Computed values

Within HISS, Ta6NiPt (Pm-3) is found to have a bulk modulus of 239 GPa.
ordered In0.8Al0.2As0.2Sb0.8 (R3m) was studied in PBEsol, where its bulk modulus equals 47 GPa.
YAg (Cmcm) was studied in BEEF-vdW, where its bulk modulus equals 60 GPa. Experiment gives YAg (Pm-3m) a bulk modulus of 70.1 GPa (single crystal, from measured single-crystal elastic constants).
Within PET-OMAD-S+D3(BJ) (machine-learned potential), ordered Hf0.5Zr0.25Ti0.25SSe (P1) is found to have a bulk modulus of 47 GPa.
Within HISS, Na2GeBr2Cl2 (Cmmm) is found to have a bulk modulus of 17 GPa.
BiSbIn2O6 (R3) was studied in BEEF-vdW, where its bulk modulus equals 48 GPa.
YCu2Ga2 (I4/mmm) was studied in MACE-MPA-0 (machine-learned potential), where its bulk modulus equals 89 GPa.
Within HSE06, V6IrAl (Pm-3) is found to have a bulk modulus of 228 GPa.
ZrNiAgAl (P-3m1) was studied in EAM (force field), where its bulk modulus equals 91 GPa.
Within PET-OMat-S (machine-learned potential), ZrTaV2Ge2 (P4mm) is found to have a bulk modulus of 165 GPa.
SrNb2S6 (C2/m) was studied in PBEsol, where its bulk modulus equals 39 GPa.
ordered Hf0.5Ti0.5As0.5P0.5 (P-6m2) was studied in MACE-MPA-0 (machine-learned potential), where its bulk modulus equals 131 GPa.
Within SevenNet-l3i5+D3(BJ) (machine-learned potential), BaTiNb2O8 (C2/m) is found to have a bulk modulus of 37 GPa.
HfSc3Co2 (Fmm2) was studied in SevenNet-0 (machine-learned potential), where its bulk modulus equals 73 GPa.
Within PBEsol, LaRu2Si2N (I4/mmm) is found to have a bulk modulus of 183 GPa.
ordered Sc0.5In0.25Al0.25N (Cm) was studied in PBEsol, where its bulk modulus equals 209 GPa.